GGA-PBE run on monoclinic Li4Nb3Mn3Te2O16 (space group Cm), uniaxial [010] strain of +2.4% (remark: not the ground state) finished: conduction-band effective mass = 2.11 m₀
r²SCAN run on tetragonal LaRu2Ge2 (space group I4/mmm) finished: electronic DOS in a window of about ±0.2 eV centered on the Fermi energy = 0.405 states/eV per atom
LDA run on monoclinic In4PAs2Sb (space group Pm), uniaxial [010] strain of -3% finished: strain energy = 6.339 meV per atom, uniaxial stress (tension positive) = -2.401 GPa
BLYP run on rhombohedral RuFe3C4 (space group R3), sheared by +3.38% between the [11-20] and [1-100] axes finished: calculated minimum direct energy gap = 0.441 eV
GGA-PBE run on SnSe2, 2D sheet, uniaxial ΔL/L0 = +1.2% along the in-plane direction orthogonal to a shortest lattice vector finished: electron affinity (EA) = 5.3 eV
PET-OMat-S (machine-learned potential) run on tetragonal SnSi3 (space group P-4m2), uniaxial [110] strain of +2.25% finished: mean atomic volume = 24 Å³/atom
RPBE run on tetragonal Ge2ZrTiO6 (space group I4mm) finished: reciprocal of the direction-averaged inverse hole effective mass = 0.668 m₀
GGA-PBEsol run on rhombohedral LuGa2AlS6 (space group R3), biaxial ε∥ = +1.5%, (0001) plane finished: strain perpendicular to the (0001) plane = -1.273 %
GGA-PBEsol run on hexagonal TaMn2B6 (space group P6/mmm), in the unit cell of TaMo2B6 finished: net magnetization = 0.5 μB/atom
GGA-PBEsol run on orthorhombic Ga2In3AlN6 (space group Amm2) finished: conduction-band effective mass = 0.26 m₀
rev-vdW-DF2 run on orthorhombic WMo2VS8 (space group Pmm2) finished: electronic DOS in a window of about ±0.4 eV centered on the Fermi energy = 0.240 states/eV per atom
PBE+U run on orthorhombic La4Os4Fe2O19 (space group I222) finished: lattice constant a = 8.983 Å, cell parameter along the b axis = 9.051 Å, cell length c = 9.211 Å
LDA run on hexagonal Ge3Si3N8 (space group P-6) finished: calculated minimum direct energy gap = 2.994 eV
GGA-PBE run on wurtzite CdTe, uniaxial [0001] strain of -1% finished: mean atomic volume = 36 Å³/atom [measured: unstrained CdTe (F-43m): volume = 34.01 Å³/atom (diffraction)]
SevenNet-0 (machine-learned potential) run on Zr10Al3P3 (space group P-62m) finished: B0 = 101 GPa
r2SCAN+rVV10 run on BAs, 2D sheet finished: electron affinity (EA) = 4.1 eV